With HSE06 hybrid DFT, we obtain for a (001)-oriented ordered Sn0.5Ge0.5O2 surface in No. 13 (film thickness 7.6 Å) a computed smallest direct gap of 2.308 eV.
With PBE0@PBE, we obtain for ordered In0.4Al0.6As in No. 44 a computed smallest direct gap of 2.249 eV.
With PBE+D3(BJ), we obtain for a sheet of LiO4I in I41/a (5 layers) a computed smallest direct gap of 1.778 eV.
Calculations on Pd3P2S8 in No. 164 with DFT-LDA yield a computed smallest direct gap of 1.488 eV.
Calculations on a sheet of GeSb2Te4 in R3m (1 layer) with HSE06 hybrid DFT yield a computed smallest direct gap of 0.739 eV.
With PBE+D3(BJ), we obtain for Ga6P3Sb2As in C2 a computed smallest direct gap of 0.511 eV.
With PBE0@PBE, we obtain for a (11-20)-oriented Li4PCl surface in No. 166 (film thickness 6.3 Å) a computed smallest direct gap of 2.653 eV.
With r2SCAN meta-GGA, we obtain for a (001)-oriented Si surface (slab thickness 21.8 Å, H-passivated) a computed smallest direct gap of 1.005 eV. Experiment gives bulk Si (Fd-3m) a smallest direct gap of 3.4 eV (300 K).
With PBE+D3, we obtain for the gallium aluminum nitride GaAl5N6 in No. 157 a computed smallest direct gap of 3.647 eV.
Calculations on a 2D sheet of MoSeTe in No. 12 (1L) with HSE06@PBE yield a computed smallest direct gap of 1.662 eV.
Calculations on a thin (11-20)-oriented layer of ordered Cs0.5K0.5Br (thickness of about 7 Å, with substitution of the outermost Cs by Tl) with DFT (PBE) yield a computed smallest direct gap of 3.426 eV.
With DFT (PBEsol), we obtain for the magnesium zinc oxide Mg2ZnO3 in No. 164 a computed smallest direct gap of 3.142 eV.
Calculations on a (111)-oriented Ge surface (slab thickness 16.6 Å, H-passivated) with HSEsol yield a computed smallest direct gap of 0.769 eV.
Calculations on rhombohedral BiI3 with revTPSS yield a computed smallest direct gap of 2.585 eV. In experiments on it, the smallest direct gap is 1.96 eV (single crystal, spectroscopic ellipsometry).
Calculations on a (010)-oriented ordered Sc0.6In0.2Al0.2N surface in No. 8 (film thickness 4.5 Å) with r2SCAN meta-GGA yield a computed smallest direct gap of 2.194 eV.
With HSE06@PBE, we obtain for a (110)-oriented ordered Hf0.5Zr0.5O2 surface in No. 88 (film thickness 3.6 Å) a computed smallest direct gap of 5.651 eV.